Calculated properties

## rock-salt CsCl (Fm-3m)
RPBE results
volume: 48.8 Å³/atom
measured: volume 43.24 Å³/atom (diffraction)

## orthorhombic germanium selenide, -4.5% strain along the [001] axis, no transverse cell relaxation
rev-vdW-DF2 results
remark: doubtful: the gap is so narrow that the bands may be inverted
mean electron mass: 0.20 m_e

## BaTe6Zr (Amm2), (001) biaxial strain, ε = -0.75%
PBE+D3(BJ) results
remark: doubtful
density of states within about 0.2 eV of the Fermi level: 0.343 states/eV per atom

## ordered Si0.5Sn0.25Ge0.25 (P31m), (0001) biaxial strain, ε = -1%
DFT (r2SCAN) results
energy relative to the unstrained cell: 2.775 meV/atom
mean in-plane stress, positive in tension: -1.885 GPa

## GeWO5 (I4mm)
DFT (r2SCAN) results
volume: 16.1 Å³/atom

## MgScTe2I (P2/m)
DFT-PBEsol results
volume: 28.5 Å³/atom

## AuBe5-type HfNi5
DFT-PBE results
remark: doubtful: it includes the strain energy of another functional's geometry
energy of formation: -0.30 eV/atom

## Hf3S4Se2 (P3m1)
LDA (VWN) results
mean electron mass: 0.50 m_e

## lanthanum copper oxysulfide (P4/nmm)
PW91 results
remark: doubtful
mean electron mass: 0.71 m_e

## ordered Mg0.5Zn0.5SiO3 (R3), (10-10) biaxial strain, ε = +1.5%
DFT-PBEsol results
remark: doubtful
hole mass (harmonic mean over directions): 2.574 m_e

## Co2CuFe2Ni7 (P-4m2)
DFT (r2SCAN) results
net moment: 1.19 μB/atom

## titanium orthosilicate (F-43m), shear strain of +2.4% between the [110] and [001] directions
PET-MAD-S 1.6 (machine-learned potential) results
lowest optical phonon at the zone centre (negative if imaginary): -48.62 cm⁻¹

## Co3Pd (Pmm2)
DFT (LDA) results
lattice constant a: 2.540 Å
lattice constant b: 4.031 Å
lattice constant c: 4.383 Å
density: 10.48 g/cm³
mean distance to the nearest neighbour: 2.446 Å

## Fe4Co3Pt (P4/mmm), +2% biaxial strain in the (100) plane, other dimensions held
EAM (force field) results
energy relative to the unstrained cell: 12.24 meV/atom
mean in-plane stress, positive in tension: 8.144 GPa

## L10 FePd (P4/mmm)
DFT-PBEsol results
density of states within about 0.2 eV of the Fermi level: 0.696 states/eV per atom
mean Fermi velocity: 4.669 10⁵ m/s
spin polarisation near the Fermi level: -60.13 %
largest spin moment on one atom: 3.035 μB
measured: ordered moment 3.01 μB (for Fe, extrapolated from room temperature to 0 K, by neutron diffraction)

## silver telluride (I4/mmm)
DFT (LDA) results
remark: doubtful: it includes the strain energy of another functional's geometry
energy relative to the P21/c structure: 99.83 meV/atom

## Ag2In (Pmm2), (100) biaxial strain, ε = +2.4%
DFT-PBE results
density of states within about 0.4 eV of the Fermi level: 0.302 states/eV per atom
mean in-plane stress, positive in tension: 1.962 GPa

## CsKH6PbO6 (R3)
DFT-PBEsol results
energy of formation: -1.23 eV/atom

## ordered LiTa0.5Nb0.5O3 (R-3), +3% strain along the [11-20] axis, no transverse cell relaxation
DFT-PBEsol results
mean distance to the nearest neighbour: 1.993 Å
shortest distance from Nb to its first shell of neighbours: 1.975 Å
longest distance from Nb to its first shell of neighbours: 2.001 Å

## Cd3Se2Te (P3m1), +2.25% uniaxial strain along [0001], other dimensions held
bond-order (force field) results
energy relative to the unstrained cell: 3.542 meV/atom
uniaxial stress, positive in tension: 1.670 GPa

## cubic perovskite AgF3Mg (Pm-3m), keeping the NaMgF3 lattice
DFT-PBE results
calculated smallest direct gap: 2.732 eV

## GaIn2O6Sc (R3), +2% strain along the [1-100] axis, no transverse cell relaxation
DFT-PBEsol results
remark: doubtful
hole mass (harmonic mean over directions): 1.973 m_e

## rocksalt lead selenide (Fm-3m)
PET-MAD-S 1.6 (machine-learned potential) results
shear modulus (Hill average): 22.05 GPa
Young's modulus (Hill average): 57.24 GPa
elastic constant C11: 111.2 GPa
elastic constant C12: 15.26 GPa
elastic constant C44: 12.32 GPa
Poisson's ratio (Hill average): 0.298
measured: shear modulus 25.9 GPa (clausthalite), Young's modulus 64.3 GPa (polycrystal, resonant ultrasound spectroscopy), C11 124 GPa (300 K), C12 19.3 GPa (300 K), C44 15.53 GPa (cubic, single crystal, 298 K), Poisson's ratio 0.28

## Pb2TiRuO6 (I4/m)
DFT-PBE results
energy of formation: -1.61 eV/atom

## ReS3TeV (P3m1)
PBE+D3(BJ) results
density of states within about 0.2 eV of the Fermi level: 0.706 states/eV per atom
spin polarisation near the Fermi level: -28.24 %
largest spin moment on one atom: 0.601 μB

## ordered NbSe1.5Te0.5 (P3m1), at a pressure of 4 GPa
rev-vdW-DF2 results
volume: 21.5 Å³/atom

## Co6NiRu (Pm)
DFT-PBEsol results
shortest distance from Co to its first shell of neighbours: 2.425 Å
longest distance from Co to its first shell of neighbours: 2.536 Å

## InNi2Sb (Pmn2_1), ε_[010] = +0.75%, uniaxial
DFT-PBE results
volume: 17.0 Å³/atom

## CoFe2Ni (P4/mmm)
DFT-PBEsol results
density of states within about 0.2 eV of the Fermi level: 1.234 states/eV per atom
spin polarisation near the Fermi level: -73.39 %
largest spin moment on one atom: 2.803 μB

## HfO5W (Pmma)
WC results
shear modulus (Hill average): 85.23 GPa
Young's modulus (Hill average): 225.1 GPa
Poisson's ratio (Hill average): 0.320
longitudinal speed of sound in a polycrystal: 6.201 km/s
transverse speed of sound in a polycrystal: 3.188 km/s
elastic Debye temperature: 457.9 K

## Ba2O6ScTa (P4/mmm), (001) biaxial strain, ε = -2.4%
DFT-PBE results
remark: doubtful
mean electron mass: 0.43 m_e

## CdH2O2, two-dimensional (2D) nanosheet
hybrid DFT (HSE06) results
ionization energy: 5.48 eV